Ga5In2As6Sb (Cm, No. 8); r2SCANh; calculated largest spacing between adjacent energy levels near the Fermi level: 0.419 eV; calculated E_gap (HOMO-LUMO): 0.419 eV
Sn2O3, isolated sheet; rev-vdW-DF2; calculated largest spacing between adjacent energy levels near the Fermi level: 1.957 eV; calculated E_gap (HOMO-LUMO): 1.957 eV
cubic Sc2O3 (Ia-3), Sr substituting for Sc (site 1 of 2), 1 in 16; DFT-HSE06 (remark: doubtful: the k-mesh, or the interpolation on it, may be too coarse); calculated largest spacing between adjacent energy levels near the Fermi level: 5.456 eV [measured: undoped Sc2O3 (bixbyite, Ia-3): band gap 6.3 eV]
ordered Hg0.25Zn0.75S0.75Se0.25 (R3m, No. 160), neutral selenium vacancy, cell size N_atoms = 32; RS-DDH+SOC; calculated largest spacing between adjacent energy levels near the Fermi level: 2.081 eV; calculated E_gap (HOMO-LUMO): 2.081 eV
Li4SrBi2 (R-3m), neutral Li vacancy (6-fold site), 49-atom cell; DFT-PBEsol; calculated largest spacing between adjacent energy levels near the Fermi level: 0.456 eV; calculated E_gap (HOMO-LUMO): 0.000 eV
Ge9Si5 (Cm), Sn substituting for Si (site 2 of 5), 1 in 15; DFT-HSE06; calculated largest spacing between adjacent energy levels near the Fermi level: 0.998 eV; calculated E_gap (HOMO-LUMO): 0.998 eV
ordered Rb0.5Li0.5Br (Immm, No. 71), neutral lithium self-interstitial, cell size N_atoms = 40; DFT-HSE06; calculated largest spacing between adjacent energy levels near the Fermi level: 5.323 eV; calculated E_gap (HOMO-LUMO): 0.000 eV
ordered In0.875Al0.125P (Fmm2, No. 42); DFT-HSE06; calculated largest spacing between adjacent energy levels near the Fermi level: 1.667 eV; calculated E_gap (HOMO-LUMO): 1.667 eV
zinc-blende MgTe, gallium-for-magnesium substitution, site fraction 1/16; HISS; calculated largest spacing between adjacent energy levels near the Fermi level: 1.999 eV; calculated E_gap (HOMO-LUMO): 0.593 eV; total magnetic moment per cell: 1 μB; largest atomic spin magnetic moment: 0.242 μB [measured: undoped MgTe (F-43m): band gap 3.6 eV]
FeCa2SbO6 (P2_1/c, No. 14), cobalt-for-iron substitution, site fraction 1/4; DFT-HSE06 (remark: not the ground state); calculated largest spacing between adjacent energy levels near the Fermi level: 2.650 eV; calculated E_gap (HOMO-LUMO): 2.650 eV; total magnetic moment per cell: 19 μB; largest atomic spin magnetic moment: 4.192 μB
Ga4MgO7 (C2/c, No. 15), zinc-for-magnesium substitution, site fraction 1/4; DFT-HSE06; calculated largest spacing between adjacent energy levels near the Fermi level: 4.438 eV; calculated E_gap (HOMO-LUMO): 4.438 eV
ordered Cd0.5Hg0.5S (Pna2_1, No. 33), copper-for-mercury substitution, site fraction 1/8; r2SCAN+SOC; calculated largest spacing between adjacent energy levels near the Fermi level: 0.633 eV; calculated E_gap (HOMO-LUMO): 0.000 eV
monoclinic MoZnO4, tantalum-for-molybdenum substitution, site fraction 1/4; DFT-HSE06; calculated largest spacing between adjacent energy levels near the Fermi level: 3.195 eV; calculated E_gap (HOMO-LUMO): 0.000 eV; total magnetic moment per cell: 1 μB; largest atomic spin magnetic moment: 0.178 μB [measured: undoped MoZnO4 (wolframite, P2/c): band gap 3.22 eV]
Ca2SnO4 (Pbam), Se substituting for Sn, 1 in 4; CAM-B3LYP; calculated largest spacing between adjacent energy levels near the Fermi level: 6.649 eV; calculated E_gap (HOMO-LUMO): 6.649 eV [measured: undoped Ca2SnO4 (Pbam): band gap 5.05 eV]
Hg3Cd3SeTe5 (P3m1, No. 156), neutral selenium self-interstitial, cell size N_atoms = 36; DFT-r2SCAN; calculated largest spacing between adjacent energy levels near the Fermi level: 0.548 eV; calculated E_gap (HOMO-LUMO): 0.548 eV
HgTl2GeBr6 (R3, No. 146), indium-for-thallium substitution (site 1 of 2), site fraction 1/6; DFT-HSE06; calculated largest spacing between adjacent energy levels near the Fermi level: 1.260 eV; calculated E_gap (HOMO-LUMO): 1.260 eV
ilmenite-type LiNbO3 (R-3); TASK; calculated largest spacing between adjacent energy levels near the Fermi level: 4.929 eV; calculated E_gap (HOMO-LUMO): 4.929 eV [measured: LiNbO3 (R3c): band gap 4.0 eV (approximate)]
CdZnSnSe4 (I-4); rev-vdW-DF2; calculated largest spacing between adjacent energy levels near the Fermi level: 0.828 eV; calculated E_gap (HOMO-LUMO): 0.828 eV
cubic TiSrO3 (Pm-3m, No. 221), magnesium-for-titanium substitution, site fraction 1/7; DFT-HSE06; calculated largest spacing between adjacent energy levels near the Fermi level: 3.369 eV; calculated E_gap (HOMO-LUMO): 0.000 eV; total magnetic moment per cell: 1.995 μB; largest atomic spin magnetic moment: 0.116 μB [measured: undoped TiSrO3 (cubic perovskite, Pm-3m): band gap 3.2 eV]
ordered Cd0.75Zn0.25Se (Amm2, No. 38), neutral zinc vacancy, cell size N_atoms = 32; DFT-r2SCAN; calculated largest spacing between adjacent energy levels near the Fermi level: 1.306 eV; calculated E_gap (HOMO-LUMO): 0.000 eV
ZrCuCsSe3 (Cmcm, No. 63); SCAN+rVV10; calculated largest spacing between adjacent energy levels near the Fermi level: 0.521 eV; calculated E_gap (HOMO-LUMO): 0.521 eV
ordered In0.375Ga0.625N (Pm, No. 6), neutral indium vacancy (site 1 of 3), cell size N_atoms = 32; DFT-HSE06; calculated largest spacing between adjacent energy levels near the Fermi level: 0.852 eV; calculated E_gap (HOMO-LUMO): 0.852 eV; total magnetic moment per cell: 3 μB; largest atomic spin magnetic moment: 0.708 μB
Ta2Bi4O11 (P-1, No. 2), germanium-for-tantalum substitution (site 2 of 2), site fraction 1/4; DFT-HSE06; calculated largest spacing between adjacent energy levels near the Fermi level: 2.572 eV; calculated E_gap (HOMO-LUMO): 0.933 eV; total magnetic moment per cell: 1 μB; largest atomic spin magnetic moment: 0.219 μB
MgK2C2O6 (R-3m, No. 166), neutral oxygen vacancy, cell size N_atoms = 33; DFT-HSE06; calculated largest spacing between adjacent energy levels near the Fermi level: 4.587 eV; calculated E_gap (HOMO-LUMO): 4.587 eV
CuSiO3 (Pmma, No. 51), vanadium-for-copper substitution, 25% V doping; HSE06+D3(BJ) (remark: not the ground state); calculated largest spacing between adjacent energy levels near the Fermi level: 0.607 eV; calculated E_gap (HOMO-LUMO): 0.000 eV; total magnetic moment per cell: 4 μB; largest atomic spin magnetic moment: 1.853 μB [measured: undoped CuSiO3 (dehydrated dioptase, R-3): band gap 3.52 eV (powder, 300 K, UV-VIS reflectance)]
RbCsTe3 (Cc, No. 9), neutral tellurium vacancy (site 3 of 3), cell size N_atoms = 30; DFT-HSE06; calculated largest spacing between adjacent energy levels near the Fermi level: 1.018 eV; calculated E_gap (HOMO-LUMO): 1.018 eV
ordered Cd0.5Zn0.5S0.5Se0.5 (P-4m2, No. 115), phosphorus-for-sulfur substitution, site fraction 1/8; SG4; calculated largest spacing between adjacent energy levels near the Fermi level: 0.921 eV; calculated E_gap (HOMO-LUMO): 0.000 eV [measured: Cd0.5Zn0.5S0.5Se0.5 (wurtzite, P63mc): band gap 2.45 eV (film, 300 K, optical transmission)]
Hf4ZrSSe9 (P3m1); rev-vdW-DF2; calculated largest spacing between adjacent energy levels near the Fermi level: 0.396 eV; calculated E_gap (HOMO-LUMO): 0.396 eV
Pt2Tl2O7 pyrochlore, gallium-for-thallium substitution, site fraction 1/8; DD-RSH-CAM; calculated largest spacing between adjacent energy levels near the Fermi level: 2.297 eV; calculated E_gap (HOMO-LUMO): 2.297 eV
GaInScN3 (C2, No. 5), neutral indium vacancy (site 1 of 2), cell size N_atoms = 36; DFT-HSE06; calculated largest spacing between adjacent energy levels near the Fermi level: 2.076 eV; calculated E_gap (HOMO-LUMO): 0.000 eV; total magnetic moment per cell: 3 μB; largest atomic spin magnetic moment: 0.470 μB
SnMn2CaO6 (R3, No. 146), magnesium-for-manganese substitution (site 2 of 2), site fraction 1/8; DFT-HSE06; calculated largest spacing between adjacent energy levels near the Fermi level: 2.053 eV; calculated E_gap (HOMO-LUMO): 2.053 eV; total magnetic moment per cell: 27 μB; largest atomic spin magnetic moment: 4.313 μB
Pb3Mn3P2TeO14 (P321); DFT-HSE06 (remark: not the ground state); calculated largest spacing between adjacent energy levels near the Fermi level: 3.478 eV; calculated E_gap (HOMO-LUMO): 3.478 eV; largest atomic spin magnetic moment: 4.289 μB